BaIrGeO6 [P312] (+1% biaxial strain in the (0001) plane) was studied in rSCAN, where its density of states within about 0.2 eV of the Fermi level equals 0.888 states/eV per atom and its largest spin moment on one atom equals 0.000 μB. Within PBEsol, intermetallic SrPdPb3 [I4mm] is found to have an energy of formation of -0.39 eV/atom. the cerium silver gold germanide Ce2AgAuGe2 [P3m1] was studied in PBEsol, where its energy of formation equals -0.60 eV/atom. intermetallic FeCoPd6 [P4/mmm] was studied in PBEsol, where its lattice constant a equals 3.811 Å, its lattice constant c equals 7.635 Å, its density equals 11.28 g/cm³, its mean distance to the nearest neighbour equals 2.695 Å, its shortest distance from Co to its first shell of neighbours equals 2.694 Å and its longest distance from Co to its first shell of neighbours equals 2.695 Å. Li2CdSiTe4 [I-42m] was studied in PET-MAD-S 1.6 (machine-learned potential), where its energy of formation equals -0.65 eV/atom. Within r2SCAN, H6InGaN2F6 [Cm] (+2% biaxial strain in the (001) plane, other dimensions held) is found to have a mean electron mass of 0.56 m_e. ordered HfVSi0.5Ge0.5 [I4mm] was studied in PET-OMat-S (machine-learned potential), where its lowest optical phonon at the zone centre (negative if imaginary) equals 104.1 cm⁻¹. ordered CuGa2S3I0.5Br0.5 [P1] (at 6 gigapascals) was studied in r2SCAN (remark: doubtful), where its hole mass (harmonic mean over directions) equals 0.640 m_e. the copper uranium fluoride Cu2UF6 [P321] was studied in HSE06, where its largest spin moment on one atom equals 1.693 μB. Within r2SCANh, ordered Cd0.125Hg0.375Zn0.5Te [P3m1] is found to have a volume of 31.7 Å³/atom. Within HSE06, Sr2PI [R-3m] (keeping the Sr2AsI lattice) is found to have a computed smallest direct gap of 2.586 eV, a hole mass (harmonic mean over directions) of 0.803 m_e, a shear modulus (Hill average) of 16.79 GPa, a Young's modulus (Hill average) of 41.15 GPa, an elastic constant C11 of 55.63 GPa and an elastic constant C12 of 13.17 GPa. intermetallic Ir2HgGa [Fm-3m] was studied in LAK (remark: doubtful), where its density of states within about 0.4 eV of the Fermi level equals 0.337 states/eV per atom. Within r2SCAN, the platinum palladium nickel silicide PtPdNi6Si4 [Pm] is found to have a density of states within about 0.4 eV of the Fermi level of 0.337 states/eV per atom. Within r2SCAN, ordered In1.25Ga0.25Al0.5NP [Pm] is found to have an energy of formation of -0.34 eV/atom. Cs2CdClI3 [Immm] was studied in PBEsol, where its volume equals 42.2 Å³/atom. Within mTASK, SmSF [P4/nmm] (at 8 gigapascals) is found to have a density of states within about 0.2 eV of the Fermi level of 0.929 states/eV per atom, a spin polarisation near the Fermi level of 99.94 % and a largest spin moment on one atom of 5.075 μB. the hafnium titanium nitride HfTi4N [C2/c] (under biaxial strain of +2.4% in the (010) plane) was studied in PBEsol, where its density of states within about 0.4 eV of the Fermi level equals 0.969 states/eV per atom, its energy relative to the unstrained cell equals 11.16 meV/atom and its mean in-plane stress, positive in tension equals 4.935 GPa. intermetallic Ba6MgAg [I4/mmm] was studied in HSE06, where its bulk modulus equals 11 GPa. Within GW (G0W0 from HSE06), the indium tin sulfide InSnS3 [C2/m] (keeping the InGeS3 lattice) is found to have a computed band gap of 2.02 eV. Within HSE06, ordered BaMg0.75Zn0.25 [P4/mmm] (under biaxial strain of +1.2% in the (001) plane) is found to have a density of states within about 0.2 eV of the Fermi level of 0.787 states/eV per atom, an energy relative to the unstrained cell of 0.987 meV/atom and a mean in-plane stress, positive in tension of 0.373 GPa. When MnSi (P213) is measured, the volume is 11.82 Å³/atom (diffraction). Within SCAN, MnSi [Pm-3m] is found to have a volume of 10.5 Å³/atom. Cu7Fe [Fm-3m] was studied in PBEsol (remark: not the ground state), where its energy of formation equals 0.12 eV/atom. strontium zirconium selenide [Pnma] (uniaxially strained by +0.5% along [001]) was studied in r2SCAN, where its computed band gap equals 0.47 eV. Within r2SCAN, In4AsPSb2 [I-4] (+1.5% shear strain between [001] and [110]) is found to have a computed band gap of 0.17 eV.